DFT results

With r2SCAN+rVV10, we obtain for GdBiTe$_3$ (No. 166) a volume of 35.3 Å³/atom. Calculations on Mg$_8$Sc$_{15}$InO$_{32}$ (No. 166) with PBE0 yield a volume of 12.0 Å³/atom. With r2SCAN+rVV10, we obtain for Bi$_8$Ge$_7$RuTe$_{20}$ (No. 8) a volume of 30.7 Å³/atom. Calculations on Bi4As2Se3 (P-3m1) with HSE06+D3 yield a volume of 26.8 Å³/atom. With DFT-r2SCAN, we obtain for Cd$_2$SiTe$_4$ (No. 82) a volume of 33.2 Å³/atom. With r2SCAN+rVV10, we obtain for Ag$_2$HgSiSe$_4$ (No. 31) a volume of 25.3 Å³/atom. Calculations on HgZn$_3$Te$_4$ (No. 31) with DFT-r2SCAN yield a volume of 30.1 Å³/atom. With r2SCANh, we obtain for Bi8Ge5O20(CO4) (I-4) a volume of 14.8 Å³/atom. Calculations on CrB-type calcium monosilicide with DFT-r2SCAN yield a volume of 23.7 Å³/atom. In experiments on it, the volume is 24.22 Å³/atom (diffraction). Calculations on BaCrTeO6 (C2) with DFT-r2SCAN yield a volume of 14.8 Å³/atom. Calculations on silver copper sulfide (No. 62) with DFT-r2SCAN yield a volume of 17.8 Å³/atom. When AgCuS (Pmc21) is measured, the volume is 17.63 Å³/atom (120 K, diffraction). Calculations on Ra$_6$VO$_8$ (No. 225) with DFT-r2SCAN yield a volume of 21.9 Å³/atom.